Calculated properties

Q: What does r2SCAN+rVV10 give for orthorhombic dicalcium silicide (Pnma, no. 62)?
A: The formation energy is -0.56 eV atom⁻¹.
In the lab, Ca2Si (Pnma) shows a formation enthalpy of -168 kJ/mol, or -0.5804 eV/atom (powder, 298 K, Knudsen effusion mass spectrometry and microbalance).

Task: estimate the r²SCAN result for Zn3Te2Se (Cc).
Answer: compression modulus 54 GPa

Q: What does r²SCAN give for Sc2Fe3Ir (R-3m, no. 166)?
A: The formation energy is -0.48 eV atom⁻¹.

Q: What does r²SCAN give for MnFe2Sn3 (Cmmm, no. 65)?
A: The magnetic moment is 1.26 Bohr magnetons per atom.